According to DFT-HSE06, ZnHgSSe (No. 8) has a cell parameter a of 15.07 Å, a length of lattice vector b of 4.092 Å, a cell length c of 7.126 Å, a density of 6.407 g/cm^3, a ⟨d_NN⟩ of 2.458 Å and a conventional-cell β of 117.2 °.
At the DFT-r2SCAN level, ScSbO4 (P21/c) (remark: without LO-TO splitting) shows a highest Γ-point phonon frequency of 776 1/cm.
At the DFT-r2SCAN level, Zn₂BeTe₃ (No. 44) (remark: without LO-TO splitting) shows a highest Γ-point phonon frequency of 440 1/cm.
At the SevenNet-0 (machine-learned potential) level, Mn₂YO₆ (No. 162) shows an incompressibility of 135 GPa.
According to DFT-PBEsol, Mg2PtAg (Fm-3m) has an E_form of -0.55 eV per atom.
According to rVV10, Sn₂GeSSe₅ (No. 156) (remark: without LO-TO splitting) has a highest Γ-point phonon frequency of 279 1/cm.
According to DFT-PBEsol, GaAl2As3 (Cmc21) has a direction-averaged hole mass m_h (harmonic mean) of 0.219 m_0, a G_Hill of 39.47 GPa, a Young's modulus (Voigt–Reuss–Hill average) of 99.92 GPa, a Poisson's ratio ν_H in the Hill approximation of 0.266 and a Vickers hardness predicted by an empirical model of 5.959 GPa.
At the DFT-PBEsol level, trigonal BaSi₂ shows a volume per atom of 24.4 Å³ per atom. Measurements on BaSi2 (P-3m1) find a volume of 25.20 Å³/atom (diffraction).